DFT results

Q: What does r²SCAN give for BaZn2B2O6 in P2_12_12_1?
A: The bulk modulus B0 is 77 GPa.

Q: What does HSE06 give for ZnAs in Pbca (temperature: 300)?
A: The component of the lattice thermal conductivity tensor along c at 300 K (DFT-HSE06, BTE) is 3.38 W m⁻¹ K⁻¹.
In experiments on it, the thermal conductivity is 2 W/(m K) (295 K, total conductivity measured at 2-400 K).

Task: estimate the r²SCAN result for the (21-30) surface of wurtzite GaAs.
Answer: surface formation energy 0.64 J/m^2
In experiments on GaAs (zinc-blende, F-43m), the surface energy is 0.86 J/m² ((110) face).

Q: What does r2SCAN+rVV10 give for Bi4Te3S3 in R3m?
A: The r2SCAN BTE mean free path Λ50 at 50% thermal conductivity accumulation at 300 K is 41.5 nm, the isotopically pure average lattice thermal conductivity at 300 K (r2SCAN, BTE) is 1.63 W m⁻¹ K⁻¹ and the four-phonon contribution to the total scattering rate of heat-carrying phonons at 300 K (BTE, r2SCAN) is 9.4 %.

Q: What does r²SCAN give for the (102) surface of UNiAs2 in P4/nmm?
A: The workfunction is 3.77 eV.

Q: What does Boltzmann equation in r2SCAN, with Y's mass set to 45 give for InY3S6 in R3 (temperature: 300, mass of: Y, mass: 45.0)?
A: The coherence fraction κC/(κP + κC) at 300 K from r2SCAN BTE calculations with one element's mass modified is 11.00 %, the r2SCAN BTE 4ph share of heat-carrying phonon scattering at T = 300 K with mass substitution on one element is 6.0 %, the mean free path Λ50 at which the normalized cumulative κ_lat reaches 0.5 (r²SCAN BTE, one element's mass modified, T = 300 K) is 40.9 nm, the a-axis lattice thermal conductivity κ_lat at 300 K with mass substitution on one element (r2SCAN, phonon BTE) is 2.55 W m⁻¹ K⁻¹, the b-direction κph at 300 K from the Peierls–Boltzmann equation at the r²SCAN level, with one element assigned a different atomic mass is 2.55 W m⁻¹ K⁻¹ and the phonon thermal conductivity in the c direction at 300 K from the BTE with r2SCAN force constants and one element assigned a different mass is 2.84 W m⁻¹ K⁻¹.

Q: What does r²SCAN give for the (100) surface of Ga2Fe8Si in C2/m?
A: The surface formation energy is 1.96 J/m^2.

Q: What does r2SCAN+rVV10 give for Au3Ag2Ba3 in P-62m?
A: The formation energy per atom is -0.56 eV/atom.

Q: What does r2SCAN+DMFT at 600 K with a fixed double counting give for Os3Co in Pmmm (remark: with mostly assumed scattering)?
A: The κel (DMFT, PM phase, T = 600 K) is 48.8 W m⁻¹ K⁻¹.

Q: What does HSE06 give for GaCuSiSe4 in I-4?
A: The magnetization M is 0.00 μ_B/atom.

Task: estimate the r²SCAN result for the (01-18) surface of As2TeSe2 in R3m.
Answer: surface formation energy 0.15 J/m^2

Task: estimate the time-dependent r2SCAN result for B2 RhFe in Pm-3m.
Answer: main peak position of the TDDFT energy-loss function 27.7 eV